trigonal Cs3Sb2Cl9 (P321) by PBEsol+D3 → computed widest gap near the Fermi level 2.085 eV, computed gap between filled and empty levels 2.085 eV [experiment: optical gap = 2.86 eV (single crystal, 295 K, UV-vis absorption edge)]